IrCaSb [P-62m, #189] by r²SCAN => cell volume per atom 21 A^3/atom
Y$_{2}$Li$_{3}$AsP$_{2}$ [R-3m, #166] by r²SCAN => cell volume per atom 18 A^3/atom
LaLu2Bi3 [P63/mcm] by r²SCAN => cell volume per atom 33 A^3/atom
MnTl$_{3}$Br$_{5}$ [Cmcm, #63] by r2SCAN+rVV10 => cell volume per atom 30 A^3/atom
H$_{3}$PO$_{2}$ [P2$_{1}$, #4] by optB86b-vdW => cell volume per atom 10 A^3/atom
rock-salt mercuric sulfide by r2SCAN+rVV10 => cell volume per atom 21 A^3/atom; vs experiment: HgS (F-43m): volume = 25.05 Å³/atom (diffraction)
AuRa$_{2}$P [R-3m, #166] by r²SCAN => cell volume per atom 40 A^3/atom
Cu$_{9}$K$_{2}$S$_{8}$ [Pmm2, #25], non-spin-polarized by r²SCAN => cell volume per atom 18 A^3/atom
SnICl [Pnma, #62] by optB86b-vdW => cell volume per atom 31 A^3/atom
BaSbO$_{5}$H$_{3}$ [P1, #1] by r2SCAN+rVV10 => cell volume per atom 11 A^3/atom
Zn$_{13}$Pd$_{4}$Ca$_{2}$ [R3m, #160] by r²SCAN => cell volume per atom 16 A^3/atom
BiK$_{2}$Cs [Fm-3m, #225] by r2SCAN+rVV10 => cell volume per atom 41 A^3/atom
Cd$_{4}$Ag$_{2}$PtPd [P4/mmm, #123] by r2SCAN+rVV10 => cell volume per atom 17 A^3/atom
HfMoO$_{7}$Te [P-1, #2] by r2SCAN+D4 => cell volume per atom 17 A^3/atom
TlNaF$_{2}$ [Pbcm, #57] by r²SCAN => cell volume per atom 18 A^3/atom
V$_{2}$O$_{3}$F [Pc, #7] by PBE+U => cell volume per atom 11 A^3/atom